First-principles data

compound, symmetry, case, theory, remark, result, lab value
In6HgTe4, "P-1, no. 2", -, MACE-MPA-0 (machine-learned potential), -, atomic volume 32.8 Å^3/atom, -
HfZrN, "P3m1, no. 156", -, r2SCAN meta-GGA, -, lattice parameter along the a axis 3.256 Å; c 5.214 Å; calculated density 9.844 g/cc; mean nearest-neighbour (NN) spacing 2.263 Å; minimum nearest-neighbour distance 2.248 Å, -
Ge3S2I2, "C2/m, no. 12", "freestanding sheet, 1L", GAM, doubtful, hole effective mass mh* harmonically averaged over directions 0.167 m0, -
(110)-oriented V3PN surface, "Cmcm, no. 63", 8.8 Å slab, HSE06 hybrid DFT, -, D(E) averaged from about 0.2 eV below to about 0.2 eV above EF 0.523 states/eV per atom, -
Ti2V2Si2C, Cm, -, DFT (PBEsol), -, formation energy per atom -0.52 eV/atom, -
Pd6ZnIn5, "C2/m, no. 12", -, BEEF-vdW, -, calculated bandgap energy 0.00 eV, -
Nb2Co2In, "P4/mbm, no. 127", -, HSE06 hybrid DFT, doubtful: it includes the strain energy of another functional's geometry, formation energy per atom 0.10 eV/atom, -
Rh6CoPt2, -, "film, in (100) orientation,, ~11 Å thick, indexed on the ordered crystal's axes, outermost Rh replaced by Cu", DFT (PBEsol), -, magnetization M 0.28 Bohr magnetons per atom, -
Hf2Pt2S3Se5, -, "neutral S on the Pt site (S_Pt) in a sheet, 36-atom simulation cell", DFT-LDA, doubtful, electron affinity χ 5.16 eV, -
Ru3Ir3Co, "R3m, no. 160", -, PET-OMat-S (machine-learned potential), -, polycrystalline shear modulus in the Voigt-Reuss-Hill approximation 183.9 GPa; isotropic Young's modulus in the Voigt–Reuss–Hill (VRH) scheme 454.1 GPa; second-order elastic constant C11 576.9 GPa; second-order elastic constant C12 167.4 GPa; second-order elastic constant C13 125.8 GPa; second-order elastic constant C33 577.3 GPa, -
M'-yttrium tantalate, -, -, vdW-DF-C09, -, calculated widest band gap in the vicinity of the Fermi level 3.957 eV; calculated gap between the highest occupied and lowest unoccupied levels 3.957 eV, "optical gap 5.1 eV (at an unstated temperature, from absorption and luminescence, on a powder)"
Sr2Zn3InAl4, "P-4m2, no. 115", "neutral Al monovacancy (V_Al) (site 2 of 3), 30-atom simulation cell", r2SCAN meta-GGA, -, average outward displacement of the defect's nearest neighbors -0.026 Å; largest atomic shift in the host crystal 0.113 Å, -
LaPt2Ga, P63/mmc, -, PET-OMAD-S (machine-learned potential), -, bulk modulus 103 GPa, -
YPdAuIn, F-43m, "neutral Au-on-Pd antisite, 32-atom cell, from the pure elements", DFT (PBEsol), -, formation energy E_f 0.17 eV, -
Ba2Zn6In, "P-3m1, no. 164", -, r2SCAN meta-GGA, -, atomic volume 23.0 Å^3/atom, -
HfTiAl2, P4/mmm, "neutral Ti-on-Hf antisite, 32-atom cell, from the pure elements", r2SCAN meta-GGA, -, formation energy E_f -0.06 eV, -